With r²SCAN, we obtain for tetragonal Ca₂Mn₅Ge₃ (I4/mmm) a cell volume per atom of 18.1 Å³ per atom.
With r²SCAN, we obtain for CaPt6B3 (P-6m2) a cell volume per atom of 15.6 Å³ per atom.
With r2SCAN+U, we obtain for monoclinic TiHCl₂ (C2/m) a cell volume per atom of 23.9 Å³ per atom.
With r²SCAN, we obtain for rhombohedral Tl₂Si(BO₃)₂ (R-3m) a cell volume per atom of 13.5 Å³ per atom.
Experiment gives Ag3AsS3 (R3c) a volume of 20.83 Å³/atom (35 K, diffraction). Calculations on Ag3AsS3 (R3c) with PBE yield a cell volume per atom of 22.8 Å³ per atom.
Calculations on RbRu4O8 (I4/m) with r2SCAN+rVV10 yield a cell volume per atom of 11.9 Å³ per atom.
Measurements on BaFe2As2 (I4/mmm) find a volume of 20.43 Å³/atom (293 K, diffraction). Calculations on tetragonal barium iron arsenide (BaFe₂As₂) (I4/mmm) with r²SCAN yield a cell volume per atom of 21.5 Å³ per atom.
With r2SCAN+D4, we obtain for triclinic (POCl₃)₂(Cl₂) (P-1) a cell volume per atom of 26.3 Å³ per atom.
With r2SCAN+rVV10, we obtain for tetragonal PaCI (P4/nmm) a cell volume per atom of 24.6 Å³ per atom.
Experiment gives InAs (F-43m) a volume of 27.79 Å³/atom (diffraction). Calculations on B2 indium monoarsenide with PBE yield a cell volume per atom of 22.9 Å³ per atom.
With r2SCAN+U, we obtain for monoclinic La₂VMoO₆ (P2₁/c) a cell volume per atom of 12.8 Å³ per atom.
With r2SCAN+U, we obtain for monoclinic Ba₃CoO₄ (P2₁/m) a cell volume per atom of 19.4 Å³ per atom.
With r²SCAN, we obtain for orthorhombic LiMnP (Pnma) a cell volume per atom of 15.3 Å³ per atom.
With r2SCAN+U, we obtain for monoclinic Ca₂Fe₇O₁₁ (C2/m) a cell volume per atom of 10.7 Å³ per atom.
With r²SCAN, we obtain for monoclinic RbP₃O₈ (C2) a cell volume per atom of 18.8 Å³ per atom.
With r²SCAN, we obtain for LiScTi2O6 (Pmc21) a cell volume per atom of 10.2 Å³ per atom.